According to DFT-PBEsol, Bi2NiAlO6 (R3) has an average volume per atom of 11.2 Å³ per atom. According to DFT (LDA), the Co-Cu compound CoCu (P-3m1) has a DOS within ~0.2 eV of EF of 0.636 states/eV per atom, a Fermi velocity averaged over the Fermi surface of 4.183 10⁵ m/s, a spin polarization P close to the Fermi level of -45.55 % and a largest local magnetic moment (spin contribution) of 1.548 μB. According to PBE+D3(BJ), S1 Te1 W1 (P6_3mc) has an average volume per atom of 20.3 Å³ per atom. According to DFT-PBEsol, Ir2RhNiAl4 (P4mm) (+1.5% biaxial strain in the (001) plane) has a DOS within ~0.2 eV of EF of 0.350 states/eV per atom. According to SCAN, Li2BiNbO6 (lithium bismuth niobium oxide) (Amm2) has a computed band gap of 0.78 eV. At the PET-OMat-S (machine-learned potential) level, YScIn2N4 (yttrium scandium indium nitride) (Fmmm) (+3% strain along [010], no Poisson relaxation) shows an E_strained − E_unstrained of 8.134 meV/atom and a uniaxial stress (+ tensile, − compressive) of 6.255 GPa. At the DFT-PBEsol level, AlGa2P3 (aluminum gallium phosphide) (I-4m2) shows a formation energy from the elements of -0.46 eV per atom. According to PET-OMat-S (machine-learned potential), BaHfH6 (barium hafnium hydride) (R-3m) has an average volume per atom of 9.4 Å³ per atom. At the SevenNet-0 (machine-learned potential) level, the Ti-Re compound TiRe7 (P2/m) shows an average volume per atom of 15.1 Å³ per atom. According to revPBE, Fe3CoB4 (iron cobalt boride) (Imm2) (+1% strain along [100], no Poisson relaxation) has a magnetic moment per atom of 0.56 μ_B/atom. At the MACE-MPA-0 (machine-learned potential) level, Pb2RuNbO6 (lead ruthenium niobium oxide) (P4/mmm) shows a lowest ω_opt(Γ) (< 0 if imaginary) of -96.21 1/cm. At the PBE+D2 level, MgMnSb2 (magnesium manganese antimonide) (P4/nmm) shows a DOS within ~0.2 eV of EF of 0.522 states/eV per atom and a largest local magnetic moment (spin contribution) of 3.185 μB. According to BLYP, MgY2NiAg (Cmmm) (+4.5% biaxial strain in the (100) plane) has an average volume per atom of 24.3 Å³ per atom. At the DFT (r2SCAN) level, the Ba-Hg-Pb compound BaHgPb (C2/m) shows a DOS within ~0.2 eV of EF of 0.195 states/eV per atom. At the PET-OMAD-S (machine-learned potential) level, C1 Si1 V2 (R-3m) (remark: without LO-TO splitting) shows a maximum zone-center phonon frequency (no LO-TO splitting) of 720 1/cm. According to DFT (r2SCAN), GeHfO3 (Pm-3m) has an average volume per atom of 13.4 Å³ per atom. At the DFT-PBEsol level, ordered Cd0.5Mg1.5SnO4 (Imm2) (+1.5% shear deformation between [010] and [100]) shows a mean NN distance of 2.057 angstrom, a shortest O–neighbor distance in the first coordination shell of 2.032 angstrom and a maximum first-shell O–neighbour separation r_max of 2.178 angstrom. According to HSE06+D3(BJ), ordered In0.4Al0.6P0.4As0.6 (R3m) (external pressure of 8 GPa) has a computed minimum direct energy gap of 2.051 eV. According to PET-OMat-S (machine-learned potential), Bi2TiAlO6 (Fm-3m) (at 6 GPa) has an average volume per atom of 11.4 Å³ per atom. According to DFT (LDA), GaAlP2 (P3m1) has an average volume per atom of 19.8 Å³ per atom. At the DFT-PBE level, Hf2Fe3Si (hafnium iron silicide) (P6_3/mmc) shows a largest local magnetic moment (spin contribution) of 1.620 μB. According to PET-OMAD-S (machine-learned potential), 2H-silicon carbide (-1.5% strain along [0001], no Poisson relaxation) has a lowest ω_opt(Γ) (< 0 if imaginary) of 252.5 1/cm. At the DFT-PBE level, the Cu-In-Sn compound Cu4In3Sn (Pmm2) (-1.2% [001] uniaxial strain) shows a DOS within ~0.2 eV of EF of 0.336 states/eV per atom and a uniaxial stress (+ tensile, − compressive) of -1.173 GPa. At the MACE-MPA-0 (machine-learned potential) level, the Ti-Nb-Ru compound TiNbRu2 (P4/mmm) (biaxially strained by +1% in the (001) plane) shows an E_strained − E_unstrained of 1.305 meV/atom and a half-trace of the in-plane stress tensor (compression negative) of 1.454 GPa. At the DFT-PBE level, Sr2HfSnO6 (strontium hafnium tin oxide) (C2/m) (remark: doubtful: it includes the strain energy of another functional's geometry) shows a formation energy from the elements of -2.79 eV per atom. According to DFT-PBEsol, fluorite-type CoSi2 (Fm-3m) (+1.2% uniaxial strain along [111]) has a lattice constant a of 5.322 angstrom, a density of 5.071 g/cm^3, a mean NN distance of 2.301 angstrom, a shortest Co–neighbor distance in the first coordination shell of 2.301 angstrom, a maximum first-shell Co–neighbour separation r_max of 2.315 angstrom and a mean transverse strain ε_trans of -0.325 %. In experiments on unstrained CoSi2 (Fm-3m), the density is 4.9 g/cm³ (300 K). In experiments on unstrained CoSi2 (fluorite, Fm-3m), a = 5.36 Å (298 K). According to LDA (VWN), the Ti-Ta-Mo-Al compound TiTaMoAl (F-43m) (remark: doubtful) has a DOS within ~0.2 eV of EF of 0.409 states/eV per atom and a Fermi velocity averaged over the Fermi surface of 2.148 10⁵ m/s. At the r2SCAN+D3(BJ) level, trigonal Te (P3121) (+3.6% biaxial strain in the (0001) plane) shows an average volume per atom of 35.7 Å³ per atom. As measured, unstrained Te (P3121) has a volume of 33.99 Å³/atom (diffraction). At the PET-OMat-S (machine-learned potential) level, the Ni-Cu-Al compound Ni3CuAl4 (P4/mmm) shows a formation energy from the elements of -0.55 eV per atom. According to DFT (LDA), MgCdZn4O6 (magnesium cadmium zinc oxide) (P3m1) has a computed band gap of 0.27 eV. At the DFT-PBE level, potassium tetrabromoplatinate(II) (P4/mmm) (biaxially strained by +1.6% in the (001) plane) (remark: doubtful) shows a direction-averaged hole mass mh (harmonic mean) of 4.383 mₑ. According to PBE+D3(BJ), HfPt3Te8 (hafnium platinum telluride) (C2/m) has a density of 9.541 g/cm^3, a mean NN distance of 2.727 angstrom, a lattice constant a of 11.08 angstrom, a b of 8.069 angstrom, a c lattice constant of 6.947 angstrom and an interaxial angle β in the conventional cell of 90.14 degrees.